Computed values

DFT-r2SCAN run on La5Zn2Sn (I4/mcm) finished: cell volume per atom = 30.8 Å3/atom; vs measured: volume = 31.06 Å³/atom (293 K, diffraction)